{"formula": "Rb2GeBr3Cl2I", "sg": "P1", "case": "Cm order with 40% unlike pairs", "xc": "PBE0", "calculated energy gap [eV]": 2.07}
{"formula": "C18H10Cl2O2S2", "sg": "P-1", "case": "uniaxial strain ε = -0.75% along [100]", "xc": "DFT-LDA", "calculated energy gap [eV]": 1.25, "measured": "unstrained C18H10Cl2O2S2 (P-1): optical gap = 2.08 eV (295 K, optical spectroscopy)"}
{"formula": "CeAu4ZnGa", "sg": "P42/mmc", "xc": "DFT-LDA", "calculated energy gap [eV]": 0.00}
{"formula": "NaHg2GaS4", "sg": "I-42m", "case": "under biaxial strain of +2.25% in the (001) plane", "xc": "HSE06 hybrid DFT", "calculated energy gap [eV]": 1.59}
{"formula": "silver tricyanomethanide", "sg": "Ima2", "xc": "HSE06+D3(BJ)", "calculated energy gap [eV]": 4.68}
{"formula": "Sb6S4Se2Te3", "sg": "Cm", "xc": "HSE06+D3(BJ)", "calculated energy gap [eV]": 0.56}
{"formula": "C6H6O4", "sg": "P21", "xc": "r²SCAN+D3(BJ)-ATM", "calculated energy gap [eV]": 3.73}
{"formula": "AgZnBi", "sg": "C2/m", "case": "under biaxial strain of +2.4% in the (010) plane", "xc": "HISS", "calculated energy gap [eV]": 0.00}
{"formula": "Ta4AuHgC2", "sg": "P-6m2", "case": "in the Hf4AuHgC2 lattice", "xc": "DFT (PBEsol)", "calculated energy gap [eV]": 0.00}
{"formula": "NbMnRuGa", "sg": "F-43m", "case": "-1.5% biaxial strain in the (001) plane", "xc": "PBEsol+DMFT", "calculated energy gap [eV]": 0.00}
{"formula": "LiBiO3", "sg": "R3c", "case": "on the lattice of LiNbO3", "xc": "DFT (PBEsol)", "calculated energy gap [eV]": 1.07, "measured": "unstrained LiBiO3 (Pccn): band gap = 1.63 eV"}
{"formula": "Co4CuSe8", "sg": "F-43m", "case": "under biaxial strain of +0.5% in the (111) plane", "xc": "r2SCAN meta-GGA", "calculated energy gap [eV]": 0.00}